At the r2SCAN meta-GGA level, CdGe3C2 [P3m1] shows a DOS within ~0.2 eV of EF of 0.286 states/eV per atom.
At the r2SCAN meta-GGA level, La2CuO4 [Cmce] (biaxial ε∥ = -1.5%, (001) plane) shows a unit cell dimension a of 5.232 angstrom, a b of 12.93 angstrom, a lattice constant c of 5.574 angstrom, a crystal density of 7.143 g/cc, an average nearest-neighbor distance ⟨dNN⟩ of 2.141 angstrom and a minimum first-shell coordination distance d_min of La of 2.309 angstrom. Experiment gives La2CuO4 (Cmce) a = 5.351 Å (295 K, powder XRD, on the paper's own axes). Experiment gives unstrained La2CuO4 (Cmce) a density of 7.03 g/cm³ (single crystal, annealed in N2).
At the LAK level, Sr2Sn2Bi [Cmmm] (remark: doubtful: it includes the strain energy of another functional's geometry) shows a ΔHf of -0.5 eV per atom.
According to GGA-PBEsol, SrV3O8 [P2_1/m] has a largest on-site spin moment of 0.517 Bohr magnetons.